| compound | symmetry | system | functional | remark | maximum zone-center phonon frequency (no LO-TO splitting) [cm^-1] | experiment |
|---|---|---|---|---|---|---|
| TlCs₄I₄Cl | I4 | uniaxial strain ε = -0.8% along [100] | PBEsol | without LO-TO splitting | 110 | - |
| Zn₂Sn₂AsBiSb₂ | C2 | - | PET-MAD-S 1.6 (machine-learned potential) | without LO-TO splitting | 226 | - |
| ordered PbS₀.₂₅Te₀.₇₅ | C2/m | ε = +1.5% along [010], all other strain components zero | PBEsol | without LO-TO splitting | 152 | - |
| AuSr₂LiO₄ | P4/mmm | - | PBEsol | without LO-TO splitting | 626 | - |
| Ba₄TeSI₂ | P2/m | - | HSE06 | without LO-TO splitting | 188 | - |
| ε-FeSi | - | - | r2SCAN | without LO-TO splitting | 489 | highest zone-centre phonon 436 cm⁻¹ (cubic B20, Raman scattering) |
| Sn₂AgTe₃ | Immm | ε = +3% along [010], all other strain components zero | PET-MAD-S 1.6 (machine-learned potential) | without LO-TO splitting | 111 | - |
| AlGa₂PAs₂ | I4̄m2 | - | PET-MAD-S 1.6 (machine-learned potential) | without LO-TO splitting | 387 | - |
| Ga₃BN₂P₂ | P4̄m2 | - | HSE06 | without LO-TO splitting | 738 | - |
| ordered Ga₀.₅Al₀.₅Sb | P4̄m2 | - | PET-OMAD-S (machine-learned potential) | without LO-TO splitting | 323 | - |
| PF3 | Ama2 | at 1 GPa | r2SCAN+D3(BJ) | without LO-TO splitting | 845 | - |
| SnSi₅ | C2/m | - | HSE06 | without LO-TO splitting | 509 | - |
| Mo3S3Se2Te | P3m1 | - | rVV10 | without LO-TO splitting | 422 | - |
| In₃VZr₂ | R3̄m | - | HSE06 | without LO-TO splitting | 340 | - |
| Sc₂S | P4/nmm | +1.5% biaxial strain parallel to (100) | HSE06 | without LO-TO splitting | 341 | - |
| Ge₂Si₂C | R3m | +2.4% biaxial strain parallel to (0001) | PBEsol | without LO-TO splitting | 765 | - |
| CrTi₄ | I4/m | -1.5% biaxial strain parallel to (001) | CHGNet 0.3.0 (machine-learned potential) | without LO-TO splitting | 182 | - |
| MgGa2O4 | Cmcm | - | PBEsol | without LO-TO splitting | 696 | MgGa2O4 (alloy, Fd-3m): highest zone-centre phonon 744 cm⁻¹ (Raman) |
| AlNb₅ | Cmmm | - | PBEsol | without LO-TO splitting | 319 | - |
| TiSi₃C₄ | P3m1 | uniaxial strain ε = +2.4% along [0001] | PBEsol | without LO-TO splitting | 821 | - |
| AgPtCa₆ | Amm2 | uniaxial strain ε = +0.75% along [010] | r2SCAN | without LO-TO splitting | 197 | - |
| Pt6SnPb5 | R32 | -2.25% biaxial strain in the (0001) plane | PET-MAD-S 1.6 (machine-learned potential) | without LO-TO splitting | 169 | - |
| Ag₂AsGaO₄ | P3̄m1 | lattice parameters set to Ag₂InGaO₄ values | r2SCAN | without LO-TO splitting | 659 | - |
| AgCsC₂ | P4/mmm | - | PET-OMat-S (machine-learned potential) | without LO-TO splitting | 1948 | AgCsC2 (P42/mmc): highest zone-centre phonon 1965 cm⁻¹ (powder, Raman) |
| SiS2 | P42/nmc | - | r2SCAN+D3(BJ) | without LO-TO splitting | 653 | SiS2 (bulk chain structure of edge-sharing tetrahedra, Ibam): highest zone-centre phonon 630 cm⁻¹ (Raman) |
| VW₂C₃ | Cm | - | PET-OMat-S (machine-learned potential) | without LO-TO splitting | 723 | - |
| c-BN | - | shear strain of +1.5% between the [110] and [001] directions | SevenNet-l3i5 (machine-learned potential) | without LO-TO splitting | 820 | unstrained BN (zinc blende, F-43m): highest zone-centre phonon 1055 cm⁻¹ (UV Raman) |
| Cu₄TiAgPt₄ | Pmmm | - | r2SCAN | without LO-TO splitting | 264 | - |
| ordered Mg₀.₅Zn₀.₅ThN₂ | Pmm2 | - | r2SCAN | without LO-TO splitting | 585 | - |
| Ga₂MnBaGe | P4/mmm | - | N12 | without LO-TO splitting | 359 | - |
| Cr₃Si | Fm3̄m | lattice parameters set to Co₃Si values | MACE-MPA-0 (machine-learned potential) | without LO-TO splitting | 352 | - |
| Bi₂In₂CuAg | F222 | - | PBEsol | without LO-TO splitting | 147 | - |